Computed values

crystal; symmetry; theory; ε(0); experimental value
YOCl; R-3m; r2SCAN and r2SCAN+rVV10; 8; -
Ba6Mn5O15; R32; r2SCAN+U and HSE06; 17; -
Ge(TeO3)2; P21/c; DFT (r2SCAN); 8; -
Sr7CaPd2O12; R32; DFT (r2SCAN); 14; -
Ca4PdO6; R-3c; DFT (r2SCAN); 16; -
Zn4(P2S6)3; C2/m; r2SCAN and r2SCAN+rVV10; 6; -
Ba2(PO4)I; P21/c; DFT (r2SCAN); 8; -
indium trichloride (InCl3); C2/m; r2SCAN and r2SCAN+rVV10; 6; -
AuVS2; P63/mmc; r2SCAN+U and HSE06; 12; -
lithium iridium oxide (Li8IrO6); R-3; PBEsol+U; 12; -
α-phosphorus(V) nitride; C2/c; DFT (r2SCAN); 8; P3N5 (amorphous): static permittivity 4.4 (film, 298 K, plasma-deposited, independent of frequency)
lutetium orthotantalate (LuTaO4); I41/a; DFT (r2SCAN); 22; LuTaO4 (M'-type fergusonite, P2/a, P2/c): static permittivity 16.2 (ceramic, 300 K, infrared reflectivity fit)
Cs3As2Cl9; P-3m1; r2SCAN and r2SCAN+rVV10; 13; -
rubidium tungsten chloride (RbW3Cl9); P-3; r2SCAN+U and HSE06; 6; -
Rb3SmP2S8; P21; r2SCAN and r2SCAN+rVV10; 8; -
sodium cobalt oxide (Na3CoO3); P-1; r2SCAN+U and HSE06; 7; -